DFT results

Within r2SCAN+rVV10, LuIn7Se20 (Cm) is found to have a volumetric mass density of 5.46 g/cm³, a decomposition energy ΔE_d (compound minus competing phases) of 80 meV/atom and a cohesive energy per atom of 3.28 eV/atom.
the 6H-SrIrO3 (1 3 0) surface was studied in r²SCAN, where its workfunction equals 4.53 eV. Experimentally, SrIrO3 (orthorhombic perovskite, Pnma) has a work function of 5.3 eV (film, XPS secondary electron cut-off).
SrCu4In2 (I4/mcm) was studied in r²SCAN, where its shear modulus μ equals 26 GPa and its tensile modulus equals 70 GPa.
Within r²SCAN, the (221) surface of Ni2NbSn (Fm-3m) (no spin) is found to have a surface energy of 1.65 J/m^2.
the NaZnAs (1 0 0) surface (P4/nmm, #129) was studied in r²SCAN (remark: on (100), next to As, Na and Zn), where its H2 dissociated-state energy with the fragments next to each other (r2SCAN meta-GGA) equals 0.21 eV.
Within r²SCAN, CuMg4O5 (I4/mmm) is found to have a volume per atom of 9.3 Å3/atom.
SrTi5O11 (P21/c) was studied in evGW0, where its computed electronic band gap equals 4.86 eV.
Within r²SCAN, the trirutile-type magnesium bismuthate (1 0 0) surface is found to have a surface energy of 1.15 J/m^2.